We ran DFT (r2SCAN) on C3Cr2Y2 in C2/m (+2% biaxial strain parallel to (001)) and found that its mean density of states in a window of roughly ±0.2 eV centred on EF is 0.643 states/eV per atom, its strain energy per atom is 8.817 meV atom⁻¹ and its average in-plane stress (σxx + σyy)/2 (tensile > 0) is 5.078 GPa.
When CoGeMo in Pnma is calculated with DFT (r2SCAN), the density is 9.539 g/cm3, the average distance from each atom to its closest neighbor is 2.392 Å, the a is 6.126 Å, the b lattice parameter is 3.690 Å, the unit-cell parameter c is 7.008 Å and the mean bond length between the Mo site and its 11 nearest neighbours is 2.739 Å.
When MgMnRu2 in R-3m is calculated with hybrid DFT (HSE06) (remark: doubtful), the atomic volume is 14 Å^3/atom.
We ran HSE06+D3 on CTe14 in R-3m and found that its strong-absorption edge at α = 10 × 10⁴ cm⁻¹ is 1.723 eV, its reflectance at 589 nm is 33.98 %, its index of refraction n for 589 nm light is 3.629, its k at 589 nm is 0.750, its index of refraction n for 193 nm light is 1.870 and its k at 193 nm is 1.010.
We ran LDA (VWN) on tetragonal rutile O2V (UUDD spin arrangement) and found that its net magnetization is 0.0 μB per atom.
Experiment gives Fe3Ge (P63/mmc) a volume of 12.21 Å³/atom (diffraction). When D019 Fe3Ge is calculated with DFT-PBEsol, the atomic volume is 12 Å^3/atom.
As measured, CdZn3O4 (alloy, P63mc) has a band gap of 2.46 eV (film, near-band-edge luminescence). We ran hybrid DFT (HSE06) on CdZn3O4 in R-3m and found that its theoretical min. direct gap is 1.945 eV.
When Au4Cu3Li in I4/mmm is calculated with MACE-MPA-0 (machine-learned potential), the isotropic shear modulus μ (Hill approximation) is 29.25 GPa, the modulus of elasticity (Hill average) is 80.48 GPa, the stiffness matrix element C11 is 155.8 GPa, the stiffness matrix element C12 is 71.18 GPa, the stiffness matrix element C13 is 102.5 GPa and the stiffness matrix element C33 is 111.9 GPa.
When AgCu2Ru5 in Cm is calculated with PET-OMat-S (machine-learned potential), the bulk modulus B0 is 199 GPa.
When CrSb2Se6 in R3 is calculated with TM, the mean density of states in a window of roughly ±0.2 eV centred on EF is 0.333 states/eV per atom, the spin polarization P close to the Fermi level is -3.74 % and the largest atomic spin magnetic moment is 2.702 μ_B.
We ran MACE-MPA-0 (machine-learned potential) on MgMo2O8Pb in I-4 and found that its minimum optical phonon frequency ω_min at the Γ point (imaginary modes negative) is -112.5 cm^-1.
When Na4O5W in I4 is calculated with DFT-PBEsol, the stiffness matrix element C33 is 45.97 GPa, the stiffness matrix element C44 is 40.62 GPa, the Poisson's ratio from the Hill-averaged bulk and shear moduli is 0.243, the longitudinal sound velocity vl (polycrystalline) is 4.160 km/s, the S-wave velocity of the polycrystalline material is 2.425 km/s and the elastic-constant Debye temperature TD is 344.4 K.